Computed values

PBE+D3(BJ) predicts that hexagonal tungsten rhenium selenide WReSe4 (P-6m2, no. 187) (at p = 2 GPa) (remark: doubtful) has a cell length c of 12.49 angstrom.
DFT-PBE gives tetragonal LaVO4 (I41/amd) (+2% biaxial strain in the (100) plane) a cell length c of 6.697 angstrom, a mass density of 4.404 g/cm3, an average nearest-neighbour interatomic distance of 1.855 angstrom, a shortest V–neighbor distance in the first coordination shell of 1.731 angstrom, a largest V–ligand distance in the first coordination shell of 1.738 angstrom and a lattice strain Δd/d_0 of the (100) planes of -1.186 %. Experiment gives unstrained LaVO4 (I41/amd) a = 7.457, c = 6.548 Å (powder).
DFT-PBEsol gives tetragonal MgFe2O4 (magnesium ferrite) (I41/amd, no. 141) (uniaxially strained by -0.8% along [100]) a cell length c of 8.633 angstrom, a mass density of 4.444 g/cm3, an average nearest-neighbour interatomic distance of 1.987 angstrom, a shortest O–neighbor distance in the first coordination shell of 1.980 angstrom, a largest O–ligand distance in the first coordination shell of 2.058 angstrom and an average Poisson strain of 0.234 %. As measured, unstrained MgFe2O4 (spinel, Fd-3m) has a density of 4.518 g/cm³ (X-ray density).
DFT-PBEsol gives anatase titanium dioxide ((100)-plane biaxial strain: -3%) a cell length c of 9.266 angstrom, a mass density of 4.048 g/cm3, an average nearest-neighbour interatomic distance of 1.888 angstrom, a shortest Ti–neighbor distance in the first coordination shell of 1.876 angstrom, a largest Ti–ligand distance in the first coordination shell of 2.008 angstrom and a lattice strain Δd/d_0 of the (100) planes of 2.446 %. As measured, unstrained TiO2 (anatase, I41/amd) has a = 3.784, c = 9.507 Å and a density of 3.84 g/cm³ (theoretical density).
DFT-r2SCAN predicts that Ruddlesden-Popper Sr2TiO4 (I4/mmm) (+0.75% biaxial strain in the (100) plane) has a cell length c of 12.68 angstrom, a mass density of 4.957 g/cm3, an average nearest-neighbour interatomic distance of 2.118 angstrom, a shortest Ti–neighbor distance in the first coordination shell of 1.936 angstrom, a largest Ti–ligand distance in the first coordination shell of 1.995 angstrom and a lattice strain Δd/d_0 of the (100) planes of -0.421 %. Experimentally, unstrained Sr2TiO4 (I4/mmm) has a density of 4.7 g/cm³. Experimentally, unstrained Sr2TiO4 (K2NiF4 type, I4/mmm) has a = 3.88, c = 12.6 Å (X-ray diffraction).
DFT-PBEsol gives trigonal copper indium aluminum oxide Cu3In2AlO6 (P-3m1, no. 164) ((10-10)-plane biaxial strain: +0.5%) a cell length c of 17.42 angstrom, a mass density of 6.027 g/cm3, an average nearest-neighbour interatomic distance of 1.906 angstrom, a shortest O–neighbor distance in the first coordination shell of 1.839 angstrom, a largest O–ligand distance in the first coordination shell of 2.029 angstrom and a lattice strain Δd/d_0 of the (10-10) planes of -0.530 %.
DFT-PBEsol gives rhombohedral scandium indium aluminum oxide ScIn2AlO6 (R3, no. 146) (uniaxially strained by +3% along [1-100]) a cell length c of 13.88 angstrom, a mass density of 5.816 g/cm3, an average nearest-neighbour interatomic distance of 1.987 angstrom, a shortest In–neighbor distance in the first coordination shell of 2.107 angstrom, a largest In–ligand distance in the first coordination shell of 2.326 angstrom and an average Poisson strain of -0.954 %.
DFT-PBEsol predicts that Li2TaNbO6 (R3) (+3% uniaxial strain along [1-100]) has a cell length c of 13.70 angstrom, a mass density of 5.957 g/cm3, an average nearest-neighbour interatomic distance of 1.932 angstrom, a shortest Li–neighbor distance in the first coordination shell of 2.040 angstrom, a largest Li–ligand distance in the first coordination shell of 2.333 angstrom and an average Poisson strain of -0.604 %.